DFT results

Q: What does rSCAN give for Cu2SSe in P3m1?
A: The theoretical band gap is 0.0 eV.

Task: estimate the r²SCAN+D3(BJ) result for MgSnO2 in P4mm.
Answer: theoretical band gap 1.8 eV

Experimentally, In0.20Ga0.80N (alloy, P63mc) has a band gap of 2.4 eV (film, 298 K, n-type, corrected for Fermi energy using interpolated electron mass, resonant Raman scattering).
Task: estimate the PBE+D3 result for Ga4InN5 in R-3m (+1% biaxial strain in the (0001) plane).
Answer: theoretical band gap 0.3 eV

In experiments on Se (P3121), the band gap is 1.8 eV (298 K).
Task: estimate the HSE06+D3(BJ) result for Se (selenium) in P3121.
Answer: theoretical band gap 1.1 eV

Experimentally, BN (hexagonal, P63/mmc) has a band gap of 5.8 eV (298 K).
Task: estimate the rev-vdW-DF2 result for w-boron nitride.
Answer: theoretical band gap 5.2 eV

Experimentally, LiTaO3 (R3c) has a band gap of 4.5 eV (UV absorption edge).
Task: estimate the DFT-PBEsol result for paraelectric lithium tantalate.
Answer: theoretical band gap 3.2 eV

Q: What does PBE0 give for ordered Sc0.6Ga0.2Al0.2N in I4mm (+1.5% biaxial strain in the (001) plane)?
A: The theoretical band gap is 2.2 eV.

In experiments on MgSnO3 (phase not stated), the optical gap is 3.38 eV (film, direct allowed, spray-deposited from 1:1 Mg:Sn solution, annealed at 500 C, Tauc plot).
Task: estimate the DFT-HSE06 result for MgSnO3 (magnesium metastannate) in I4/mcm.
Answer: theoretical band gap 3.2 eV

Task: estimate the rev-vdW-DF2 result for TaNiGa2 in I4/mmm (on the lattice of TaNiAl2).
Answer: theoretical band gap 0.0 eV

Task: estimate the DFT-PBEsol result for ScBiFe2O6 in C2/m.
Answer: theoretical band gap 0.0 eV

Measurements on unstrained MnPd (P4/mmm) find a band gap of 0 eV (metallic, no gap).
Task: estimate the DFT-PBE result for MnPd in Pm-3m (on the lattice of MnHg).
Answer: theoretical band gap 0.0 eV

Q: What does DFT-PBEsol give for YAlO3 in R-3c (+2% biaxial strain in the (0001) plane)?
A: The theoretical band gap is 4.7 eV.

As measured, CsCl (Pm-3m) at ambient pressure has a band gap of 8.0 eV.
Task: estimate the HSE06@PBE result for α-cesium chloride (at 1 GPa).
Answer: theoretical band gap 6.6 eV

Q: What does B3PW91 give for MoSeTe in P63mc (-1% biaxial strain in the (0001) plane)?
A: The theoretical band gap is 1.5 eV.

Task: estimate the DFT (LDA) result for a two-dimensional crystal of Hf2TaSe6 (+1.6% biaxial strain in its plane).
Answer: theoretical band gap 0.0 eV

As measured, unstrained GaAs (sphalerite, F-43m) has a band gap of 1.43 eV (at Γ).
Q: What does GW (G0W0@PBE) give for zinc-blende GaAs in F-43m (+2.25% shear strain between [110] and [001])?
A: The theoretical band gap is 1.1 eV.